formula	space group	system	functional	remark	result	experiment
Cs₂AcLaSe₂S₂	#10	-	TM	-	mh* (harmonic average over directions) 0.663 mₑ; mixing energy relative to Cs₂AcLaS₄ and Cs₂AcLaSe₄ in the P2/m structure 13.01 meV per atom	-
ordered TaSi₀.₅Ge₁.₅	#156	-	DFT (r2SCAN)	-	crystallographic density Dx 7.268 g/cm3; mean NN distance 2.468 angstrom; unit-cell edge length a 3.846 angstrom; lattice constant c 10.84 angstrom; average distance from the Ta site to its 4 nearest neighbors 2.533 angstrom	-
SiGe₄C	#156	under uniaxial strain of +2.25% in the [11̄00] direction	DFT (r2SCAN)	-	avg. transverse strain εT -0.482 %	-
Ba₂AuAs	#166	-	PBEsol+SOC	doubtful: it includes the strain energy of another functional's geometry	total energy with respect to the Fm3̄m structure 97.11 meV per atom	-
ordered HgS₀.₃₇₅Se₀.₆₂₅	#160	-	DFT (r2SCAN)	-	V/N 28.2 Å^3/atom	-
CuAuAl₂S₄	#82	-	DFT (r2SCAN)	-	mh* (harmonic average over directions) 0.981 mₑ; highest Γ-point phonon frequency of the simulation cell 455.6 cm-1	-
Sc4Au3In	R-3m	-	DFT-PBEsol	-	average DOS within approximately ±0.2 eV of the Fermi level 0.814 states/eV per atom; G_Hill 34.40 GPa; VRH Young's modulus 93.00 GPa; elastic stiffness coefficient c11 161.4 GPa; elastic stiffness coefficient c12 87.74 GPa; elastic stiffness coefficient c13 66.98 GPa	-
BeMg₃SeTe₃	#156	-	DFT-PBEsol	-	formation energy per atom -0.74 eV/atom	-
beta-Ga2O3	C2/m	-2% uniaxial strain along [010]	DFT-PBEsol	-	V/N 10.5 Å^3/atom	unstrained Ga2O3 (C2/m): volume 10.44 Å³/atom (273 K, diffraction)
W5TiN6	P-6m2	-	MACE-MPA-0 (machine-learned potential)	-	V/N 9.8 Å^3/atom	-
ordered Cd₀.₂₅Zn₀.₇₅Se	#160	(112̄0)-plane biaxial strain: +2.4%, cell clamped out of plane	DFT-PBEsol	without LO-TO splitting	highest phonon wavenumber at q = 0 (without LO–TO splitting) 219 cm-1	-
CaMgAu₂Si	#119	-	MACE-MPA-0 (machine-learned potential)	-	elastic stiffness coefficient c44 22.09 GPa; Poisson's ratio from the Hill-averaged bulk and shear moduli 0.368; polycrystalline longitudinal elastic wave velocity vl 3.438 km/s; transverse acoustic velocity vT in polycrystalline form 1.572 km/s; Debye temperature (elastic) 191.6 K	-
Cs₂SnCl₃Br	#107	-	r²SCAN+D3(BJ)	-	calculated energy gap 1.74 eV	-
Bi₃O₄I	#123	-	OFR2	-	calculated minimum direct band gap 1.969 eV	-
MgPSe₂Br	#12	-	PET-OMat-S (machine-learned potential)	-	bulk modulus B 14 GPa	-
CuBO₂	#122	-	r²SCAN+D3(BJ)-ATM	-	formation energy per atom -1.61 eV/atom	-
Hf₃ZrC	#221	-	hybrid DFT (HSE06)	-	V/N 19.2 Å^3/atom	-
RbLiWO₄	#82	lattice fixed to that of CsLiWO₄	hybrid DFT (HSE06)	-	calculated energy gap 6.05 eV	-
Au₃PSe₄	#31	-	LAK	-	calculated minimum direct band gap 0.911 eV	-
MoAl₃	#123	-	DFT (LDA)	doubtful	average DOS within approximately ±0.2 eV of the Fermi level 0.589 states/eV per atom; Fermi velocity averaged over the Fermi surface 5.046 10⁵ m/s	-
Pb₅HgTe₆	#12	-	DFT-PBEsol	without LO-TO splitting	highest phonon wavenumber at q = 0 (without LO–TO splitting) 110 cm-1	-
CaAgSb	#216	-	PET-OMat-S (machine-learned potential)	-	formation energy per atom -0.64 eV/atom	-
NaCl-type rubidium hydride	-	-	PET-OMAD-S (machine-learned potential)	-	Poisson's ratio from the Hill-averaged bulk and shear moduli 0.253; polycrystalline longitudinal elastic wave velocity vl 3.154 km/s; transverse acoustic velocity vT in polycrystalline form 1.815 km/s; Debye temperature (elastic) 202.2 K	-
LaScO₃ (lanthanum scandium oxide)	#148	-	HSE06+BSE	doubtful	binding energy of the first direct exciton 0.605 eV; first bright exciton energy EX 5.142 eV; real part of the complex refractive index at 589 nm with excitonic effects 2.163	LaScO3 (Pnma): refractive index 2.11 (film, ellipsometry at 400 nm)